Calculated properties

compound  space group  theory  remark  computed bandgap [eV]  measured
La3LuO4Cl4  I4mm  HSE06  -  5.88  -
Li6VCl8 Suzuki phase  -  PBE  -  1.69  -
Si2(NH3)O4  R3  HSE06  -  6.59  -
CaTa4O11  P6322  HSE06  -  5.16  band gap 4.5 eV (optical transmission)
Mn2OCl2  Fdd2  HSE06  -  3.73  -
Rb3NiO2(O2)2  C2/c  r2SCAN+U  -  0.81  -
Tb2TiB6  P6/mmm  PBE  4f levels left out  0.00  -
TiIF3  Cmcm  HSE06  -  0.90  -
potassium germanium chloride  P2_13  HSE06  -  4.71  -
LaNi4Si  Cmmm  PBE  -  0.00  -
HgReCl6  R3  r2SCAN+rVV10  -  1.47  -
Li5NI2  Immm  HSE06  -  3.50  -
Na2BeGeO4  Pc  r2SCAN  -  4.62  -
Y2MgGeO6  R3  HSE06  -  6.52  -
Cs7V2F11  P-6  r2SCAN+U  -  1.93  -
Bi2ONF  Pnma  HSE06  -  1.77  -
vanadyl arsenate  Cc  r2SCAN+U  -  2.34  -
La2NiNpO6  P21/c  r2SCAN  -  1.53  -
PtBrCl  R-3m  HSE06  -  2.76  -
Cu2ZnTcO6  Fmmm  r2SCAN  -  0.00  -
SrCO3  Pmmn  PBE  -  4.16  -
AgCdBS3  C2221  r2SCANh  -  2.54  -
CuCoSnS4  Imma  r2SCAN  -  0.57  -
Ge2TeSe  R3m  HSE06  -  0.73  -
SrSiOS2  Cm  HSE06  -  5.00  -
orthorhombic silicon diphosphide  Pnma  DD-RSH-CAM  -  2.25  optical gap 2.06 eV (5.5 K, A-exciton photoluminescence)
Tl2OsO2Cl4  I4/mmm  HSE06  -  2.42  -
WRuSn  F-43m  r2SCAN  -  0.00  -
FePdF5  C2/c  HSE06  -  3.41  -
CH3PBr2  Cm  HSE06  -  3.67  -
Al3O3N  R-3m  r2SCAN  -  5.00  -
CsMgCl3  P63/mmc  GW (G0W0@r2SCAN)  -  8.58  band gap 8.5 eV